First-principles data

HSEsol run on BaGe2S5 (Cm, no. 8) finished: volume = 23.9 Å³ per atom [expt.: BaGe2S5 (Fd-3m): volume 25.84 Å³/atom (diffraction)]
PBE run on Al3VO6 (aluminum vanadium oxide) (R-3, no. 148) finished: largest atomic moment = 1.35 μB, magnetisation = 0.00 T, lead of parallel spins over the best other order = -79 meV per magnetic atom
PBE run on Ba2Bi2O2Se3 (C2/m, no. 12) finished: calculated band gap = 1.36 eV
r²SCAN run on plutonium(IV) fluoride (Ccc2, no. 37) finished: volume = 13.1 Å³ per atom
PBE run on LiNiGe (P4/nmm), no spin finished: energy of formation = -0.35 eV per atom
r²SCAN run on Au-Ga compound AuGa2 (Fm-3m, no. 225) finished: density = 9.85 g/cm³, cohesive energy = 3.26 eV/atom, states at Fermi level = 0.28 per eV per atom
r²SCAN with spin-orbit coupling run on Cs2TlAsI6 (Fm-3m, no. 225) finished: band gap with spin-orbit coupling in r2SCAN = 0.27 eV
r²SCAN run on CsZn2InF6 (cesium zinc indium fluoride) (Fm-3m, no. 225) finished: density = 5.64 g/cm³, energy above competing phases = 70 meV/atom, cohesive energy = 3.62 eV/atom
r²SCAN+U run on RaMnO2 (radium manganese oxide) (P41212, no. 92) finished: net moment = 0.00 μB per atom
r²SCAN+U run on CsNi3F12 (cesium nickel fluoride) (P-1, no. 2) finished: density = 4.03 g/cm³
r²SCAN+U run on Tl2MnPdCl6 (R32) finished: energy of formation = -1.17 eV per atom
r²SCAN+rVV10 run on Cs2AuBr (cesium gold bromide) (R-3m, no. 166) finished: volume = 46.4 Å³ per atom
r²SCAN+rVV10 run on RaS·2H2O (P4mm, no. 99) finished: volume = 13.1 Å³ per atom
PET-OMATPES, in a cluster expansion on structures that the potential relaxed and DFT didn't run on Fe3RuSi4 (Cmmm), pair: Fe Ru finished: share of antisites at 1000 K by a learned potential's cluster expansion = 75 %, ordering energy by a learned potential's cluster expansion = -9 meV per atom
r²SCAN run on NpPd2Ge2 (I4/mmm) finished: energy of formation = -0.71 eV per atom
r²SCAN+rVV10 run on PrSbTe (P4/nmm, no. 129) (remark: 4f moments left out) finished: net moment = 0.00 μB per atom
PBE run on CaIn2P2 (calcium indium phosphide) (P63/mmc, no. 194) finished: volume = 25.3 Å³ per atom [expt.: volume 24.39 Å³/atom (90 K, diffraction)]
PBE run on AlV(BO3)2 (R-3) finished: largest atomic moment = 1.57 μB, magnetisation = 0.27 T, lead of parallel spins over the best other order = 1 meV per magnetic atom
PBE run on Tm-Ag-In compound Tm5Ag12In3 (R-3m, no. 166), no spin finished: volume = 20.6 Å³ per atom
r²SCAN run on barium titanium oxide (P41, no. 76) finished: density = 5.95 g/cm³, energy above competing phases = -40 meV/atom, cohesive energy = 6.46 eV/atom [expt.: BaTiO3 (phase II): density 6.02 g/cm³ (calculated density, as from X-ray cell)]
r²SCAN run on RaSr2WO6 (radium strontium tungsten oxide) (R3m, no. 160) finished: energy of formation = -2.90 eV per atom
r²SCAN+U run on MnScO4 (manganese scandium oxide) (I41/amd, no. 141) finished: density = 3.94 g/cm³, energy above competing phases = 208 meV/atom
PBE run on manganese disulphide (P21/m, no. 11) finished: volume = 21.5 Å³ per atom [expt.: MnS2 (Pa-3): volume 18.76 Å³/atom (diffraction)]
r²SCAN run on KOsO3 (potassium osmium oxide) (Fd-3m, no. 227) finished: calculated band gap = 0.52 eV
r²SCAN+U run on chromium(IV) oxide (I-42d, no. 122) finished: energy of formation = -1.80 eV per atom [expt.: CrO2 (P42/mnm): formation enthalpy -582 kJ/mol (298 K)]
r²SCAN run on FeCo3 (P4/mmm) finished: energy above competing phases = 14 meV/atom, states at Fermi level = 0.72 per eV per atom
PBE run on Rb2Fe2O3F2 (R32, no. 155) finished: net moment = 0.00 μB per atom
r²SCAN run on LaMn3V4O12 (lanthanum manganese vanadium oxide) (Im-3, no. 204) finished: energy of formation = -2.64 eV per atom
r²SCAN+U run on AgNiF3 (silver nickel fluoride) (P-31m, no. 162) finished: largest atomic moment = 1.75 μB, magnetisation = 0.00 T, lead of parallel spins over the best other order = -4 meV per magnetic atom
r²SCAN+rVV10 run on Li2CeCl6 (lithium cerium chloride) (P-31m, no. 162) finished: density = 2.83 g/cm³, energy above competing phases = 20 meV/atom, cohesive energy = 3.92 eV/atom
PBE run on Tl3GaF6 (thallium gallium fluoride) (C2/c, no. 15) finished: energy of formation = -2.16 eV per atom
HSE06 run on LiPt2Se3 (lithium platinum selenide) (R-3m, no. 166) finished: calculated band gap = 1.25 eV